Calculated properties

formula & symmetry & system & theory & remark & result & observed \\
\hline
Ge$_4$S$_3$Se$_5$ & C2 & (001) plane strained biaxially by -2% & PBE & - & distance from germanium to the furthest atom in its first coordination sphere 2.392 angstrom; out-of-plane strain ε$_⊥$ for the (001) orientation 0.498 % & - \\
SnSiO$_4$ & P2$_1$ & uniaxially strained by +2.4% along [100] & AM05 & - & m$_e$* 0.57 m_e & - \\
AlAuTe$_2$ & I4/mcm & - & PBE & - & E$_{form}$ 0.0 eV/atom & - \\
tetragonal hafnium(IV) oxide & - & - & LAK & - & V/N 11 Å³/atom & HfO2 (P21/c): volume = 11.53 Å³/atom (diffraction) \\
SrBaLi$_2$Cl$_6$ & P4/mmm & - & PBEsol & - & V/N 22 Å³/atom & - \\
ZrPtS2Se2 & - & sheet & GFN1-xTB (tight binding) & doubtful: this method may have relaxed the cell to another structure than the given one & directionally averaged hole effective mass (harmonic mean) 1.413 m_e & - \\
MnZr$_2$P$_2$ & P6$_3$/mmc & - & PBE & - & largest local magnetic moment (spin contribution) 0.920 Bohr magnetons & - \\
carbon dioxide & C222$_1$ & - & PBE & - & V/N 8 Å³/atom & CO2 (Pa-3): volume = 14.82 Å³/atom (150 K, diffraction) \\
TaGe & F$\bar{4}$3m & - & r²SCAN & - & mean density of states in a window of roughly ±0.2 eV centred on E$_F$ 0.699 states/eV per atom; average band velocity magnitude at E$_F$ 4.242 10⁵ m/s & - \\
Sr$_3$Ge$_2$As$_4$ & P2$_1$/c & (001) plane strained biaxially by +2% & PET-MAD-S 1.6 (machine-learned potential) & - & V/N 28 Å³/atom & unstrained Sr3Ge2As4 (P21/c): volume = 27.21 Å³/atom (diffraction) \\
W$_4$S$_7$Se & P3m1 & at a pressure of 0.5 GPa & TASK & - & computed smallest direct gap 1.530 eV & - \\
alpha-NaOH & Cmcm & +3.6% shear strain between [100] and [010] & PBE & - & ΔE vs. the undeformed cell 0.332 meV/atom; shear component of the stress tensor 0.261 GPa & - \\
B2 TiRh & Pm-3m & - & r²SCAN & - & mean density of states in a window of roughly ±0.2 eV centred on E$_F$ 1.349 states/eV per atom; average band velocity magnitude at E$_F$ 3.594 10⁵ m/s & - \\
AuSr$_2$C & Cmcm & - & PBEsol & - & V/N 24 Å³/atom & - \\
AlB$_3$N$_4$ & P$\bar{6}$m2 & at a pressure of 4 GPa & rev-vdW-DF2 & - & mean density of states in a window of roughly ±0.4 eV centred on E$_F$ 0.162 states/eV per atom & - \\
CuAu-ordered Ga$_2$AsP & - & - & r²SCAN & - & static dielectric constant κ 12 & - \\
zinc-blende ZnSe & F-43m & +1% biaxial strain in the (111) plane & GW (G0W0@LDA) & - & computed energy band gap 1.7 eV & unstrained ZnSe (F-43m): band gap = 2.58 eV (298 K, direct) \\
potassium tetrafluoroargentate(II) & I4/mmm & - & PBEsol & - & V/N 17 Å³/atom & K2AgF4 (Cmce): volume = 17.95 Å³/atom (200 K, diffraction) \\
PtSeTe & P$\bar{6}$m2 & - & LDA & - & mean density of states in a window of roughly ±0.2 eV centred on E$_F$ 0.545 states/eV per atom & - \\
Hf$_2$PbCaO$_6$ & P4/mmm & - & HSE06 & - & computed energy band gap 4.4 eV & - \\
MgCNi3 & Pm-3m & - & revTPSS & - & mean density of states in a window of roughly ±0.2 eV centred on E$_F$ 0.856 states/eV per atom & - \\
BST 50/50 & P4/mmm & uniaxially strained by +1.6% along [001], zero transverse strain & PBE & - & average distance from each atom to its closest neighbor 2.157 angstrom; minimum distance from Ti to its nearest neighbors 1.976 angstrom; distance from titanium to the furthest atom in its first coordination sphere 2.069 angstrom & - \\
NiAs-type CuSn & - & uniaxially strained by -3% along [0001] & PBE & - & computed energy band gap 0.0 eV & - \\
barium nickel tetrafluoride & Cmc2$_1$ & uniaxially strained by +1.5% along [100] & LAK & doubtful & m$_e$* 1.90 m_e & - \\
CoIr$_2$Ru$_3$ & C2/m & - & PET-OMat-S (machine-learned potential) & - & E$_{form}$ 0.1 eV/atom & - \\
sodium orthostannate & P$\bar{1}$ & uniaxially strained by +2% along [001], zero transverse strain & PBE & doubtful & directionally averaged hole effective mass (harmonic mean) 7.569 m_e & - \\
caesium lead bromide & Pm$\bar{3}$m & at the lattice parameters of CsHgBr$_3$ & LAK & - & computed smallest direct gap 1.733 eV & - \\
aluminum(III) oxide & R$\bar{3}$ & uniaxially strained by +2% along [0001], zero transverse strain & PBE+D3(BJ) & without LO-TO splitting & highest phonon wavenumber at q = 0 (without LO–TO splitting) 713 1/cm & unstrained Al2O3 (corundum, R-3c): highest zone-centre phonon = 751 cm⁻¹ (ceramic, Raman backscattering) \\
GeSc2SeTe3 & - & sheet, +1% biaxial strain in its plane & MS2 & doubtful: the gap is so narrow that the bands may be crossed or inverted & computed smallest direct gap 0.631 eV & - \\
GeBiInS$_4$ & - & freestanding sheet & HSEsol & - & computed smallest direct gap 1.100 eV & - \\
TaAl & P3m1 & - & TPSS & - & mean density of states in a window of roughly ±0.2 eV centred on E$_F$ 0.718 states/eV per atom & - \\
cubic CsSnBr3 & Pm-3m & +1.6% biaxial strain in the (001) plane & PBEsol & - & directionally averaged hole effective mass (harmonic mean) 0.042 m_e; average of the two in-plane principal stresses (tension taken as positive) 0.844 GPa & - \\